Calculated properties

NbWO4 in Cmmm; DFT-PBE; mean atomic volume: 11.6 Å³/atom
cadmium chloride in R-3m, +2% biaxial strain in the (0001) plane; PBE+D3(BJ); mean atomic volume: 25.7 Å³/atom [measured: unstrained CdCl2 (R-3m): volume = 24.94 Å³/atom (diffraction)]
ordered Sn0.6Ge0.4 in P4/mbm, +1% uniaxial strain along [110]; SevenNet-l3i5 (machine-learned potential); mean atomic volume: 24.6 Å³/atom
Zr5C2N3 in R-3m; DFT-r2SCAN; mean atomic volume: 12.5 Å³/atom
Ta2W in Fmmm; EAM (force field); mean atomic volume: 17.2 Å³/atom
Ga2PSb in P-4m2; DFT-PBEsol; mean atomic volume: 24.1 Å³/atom
SnHf2Ba3O9 in P-3m1; PW91; mean atomic volume: 14.8 Å³/atom
Li4CS6O in P31m; DFT-PBE; mean atomic volume: 15.8 Å³/atom
NiCo2RuSi8 in C2/m, +1% biaxial strain in the (010) plane; SevenNet-0 (machine-learned potential); mean atomic volume: 13.6 Å³/atom
fluorite-type CoSi2 in Fm-3m, +1.6% biaxial strain in the (001) plane; GFN1-xTB (tight binding); mean atomic volume: 13.8 Å³/atom [measured: unstrained CoSi2 (Fm-3m): volume = 12.87 Å³/atom (diffraction)]
SnSi2O6 in C2; PET-MAD-S 1.6 (machine-learned potential); mean atomic volume: 14.3 Å³/atom
WTiCP in P-6m2, -0.5% uniaxial strain along [0001]; DFT-PBE; mean atomic volume: 12.6 Å³/atom
TaAgK2S4 in Fddd; DFT-PBEsol; mean atomic volume: 26.8 Å³/atom [measured: volume = 27.69 Å³/atom (diffraction)]
SnLa2N2S2 in P-6m2, at 2 GPa; PET-OMAD-S (machine-learned potential); mean atomic volume: 19.7 Å³/atom
Bi7Sb in R3m, -1% uniaxial strain along [0001]; BLYP (remark: doubtful: it relaxed to a cell whose proportions differ from the given one's by over 8%); mean atomic volume: 42.0 Å³/atom
rock-salt HfN in Fm-3m; WC; mean atomic volume: 11.4 Å³/atom [measured: volume = 11.53 Å³/atom (diffraction)]
wurtzite-derived zinc silicon nitride, at 5 GPa; DFT-r2SCAN; mean atomic volume: 10.0 Å³/atom
inverse perovskite strontium lithium hydride in Pm-3m; LAK; mean atomic volume: 11.1 Å³/atom
Mg2BeO3 in Imm2; MACE-MPA-0 (machine-learned potential); mean atomic volume: 10.4 Å³/atom
WMo in Cmmm; CHGNet 0.3.0 (machine-learned potential); mean atomic volume: 16.1 Å³/atom
InSc5N6 in C2/m, +1.6% biaxial strain in the (001) plane; DFT-PBE; mean atomic volume: 12.0 Å³/atom
SnHfSr2O6 in Fm-3m; DFT-PBE (remark: doubtful); mean atomic volume: 14.1 Å³/atom
PdNiZn2 in P4/mmm, +0.8% uniaxial strain along [110]; DFT-PBE; mean atomic volume: 13.3 Å³/atom
CaPb2I6 in P3m1; PET-OMat-S+D3(BJ) (machine-learned potential); mean atomic volume: 41.0 Å³/atom